| crystal | symmetry | case | experiment | theory | calculated largest gap near EF [eV] | calculated occupied-unoccupied gap [eV] |
|---|---|---|---|---|---|---|
| La3O6Y | P-6m2, no. 187 | - | - | RS-DDH | 3.975 | 3.975 |
| CdZnSe2 | I-42d | neutral Zn-on-Cd antisite, 32-atom cell | undoped CdZnSe2 (alloy, F-43m): band gap = 2.1 eV (experimental value quoted from Adachi's 2009 compilation) | M06 | 2.217 | 2.217 |
| orthorhombic As2Si | - | Ga substitutional on Si (site 1 of 2), 1 in 16 | - | HSE06+D3(BJ) | 0.870 | 0.000 |
| ilmenite-type CuO3V | R-3, no. 148 | - | - | B3PW91 | 1.827 | 1.827 |